DFT results

Ca2SnO4 (calcium orthostannate) in Pbam, pressurized to 9 GPa by PET-OMat-S+D3(BJ) (machine-learned potential) → cell volume per atom 12.3 Å³ per atom; vs experimental value: Ca2SnO4 (Pbam) at ambient pressure: volume 13.02 Å³/atom (diffraction)
chalcopyrite cadmium silicon phosphide by r²SCAN → cell volume per atom 21.2 Å³ per atom
LaPtCu4 in F-43m by PET-OMat-S (machine-learned potential) → formation energy -0.31 eV/atom
BaSr3Hf4O12 in P4/mmm by HSE12s → calculated bandgap 5.52 eV
Hf3ZnCd2Ga6 in C2/m by r²SCAN → formation energy -0.32 eV/atom
LaYAuZn in P4mm by HSE06 → cell volume per atom 25.0 Å³ per atom
Rb2Na2HfTe4 in C222 by rev-vdW-DF2 → formation energy -0.93 eV/atom
NbMo2 in Cmcm by r²SCAN → calculated density 9.641 g/cc, ⟨dNN⟩ 2.724 angstrom, lattice constant a 3.195 angstrom, lattice parameter b 13.62 angstrom, lattice constant c 4.511 angstrom, average Nb-site bond length (14 nearest neighbors) 2.959 angstrom
RuCo2Ga in Fm-3m by HISS → cell volume per atom 13.0 Å³ per atom
In6PSb5 in C222 by PET-MAD-S 1.6+D3(BJ) (machine-learned potential) → lowest optical phonon frequency at Γ (imaginary shown as negative) 41.49 cm⁻¹
Ta2NiAu in P4mm by SevenNet-0 (machine-learned potential) (remark: doubtful: it relaxed to a cell whose proportions differ from the given one's by over 8%) → formation energy -0.21 eV/atom
ZnTe in P6422, +0.75% uniaxial strain along [0001] by LAK → E(ε) − E(0) 0.228 meV atom⁻¹, uniaxial stress (tension positive) 0.628 GPa
Cd2HgZnTe3S in Pmm2 by PBEsol+D3(BJ) → cell volume per atom 28.7 Å³ per atom
Cd3Mg3Se5Te in P3m1 by MACE-MPA-0 (machine-learned potential) → cell volume per atom 29.9 Å³ per atom
Rb2SBr4I2 in C2/m by evGW0@r²SCAN → calculated minimum vertical band gap 2.726 eV
anti-rutile dititanium nitride by PBEsol → cell volume per atom 12.0 Å³ per atom; vs experimental value: volume 12.37 Å³/atom (diffraction)
BaPdBiO6 in P312 by TM → cell volume per atom 16.3 Å³ per atom
WNb3Si3Ge in Pm by r²SCAN → calculated bandgap 0.00 eV
Ga2O3 (gallia) in P63/mmc by GFN1-xTB (tight binding) → energy per atom referenced to the C2/m structure 102.1 meV atom⁻¹
HfMo5Ga2 in P-4m2 by r²SCAN → calculated density 10.52 g/cc, ⟨dNN⟩ 2.572 angstrom, lattice constant a 5.002 angstrom, lattice constant c 5.034 angstrom, d_avg (Mo site to first-shell neighbours) 2.618 angstrom
Pt2Cl5F3 in Cm by HSE06 → calculated minimum vertical band gap 2.027 eV
AgCd2AlS4 in I-42m, with the lattice vectors of AgHg2AlS4 by DD-r²SCANH → calculated minimum vertical band gap 3.007 eV
CaLaCd2 in Fm-3m by PBEsol → cell volume per atom 27.9 Å³ per atom
Hf2N2AtBr in C2/c by optB88-vdW → CBM effective mass 0.46 m_e
Rb2NaRhI6 in P-3m1 by PBEsol → average high-frequency dielectric constant 4.154, polarization-averaged long-wavelength refractive index 2.038
Pb3CdSe4 in C2/m by HSE06 → calculated density 7.853 g/cc, ⟨dNN⟩ 2.941 angstrom, lattice constant a 14.17 angstrom, lattice parameter b 4.278 angstrom, lattice constant c 7.440 angstrom, interaxial angle β in the conventional cell 100.1 deg
La2Au4Zn2GaSn in C222 by PBEsol → formation energy -0.61 eV/atom
WHfSi2 in Imm2 by vdW-DF-cx (remark: doubtful: it includes the strain energy of another functional's geometry) → formation energy -0.24 eV/atom
KTlPb2Br6 in R3 by HSE06 → lowest optical phonon frequency at Γ (imaginary shown as negative) 32.38 cm⁻¹
orthorhombic indium vanadate, +2.25% [010]/[001] shear strain by BLYP → lowest optical phonon frequency at Γ (imaginary shown as negative) 99.76 cm⁻¹
SnGeS4 in P21 by rVV10 → hole effective mass mh* harmonically averaged over directions 1.258 m_e
In3Sb2 in P-3m1 by PBEsol → lowest optical phonon frequency at Γ (imaginary shown as negative) 53.08 cm⁻¹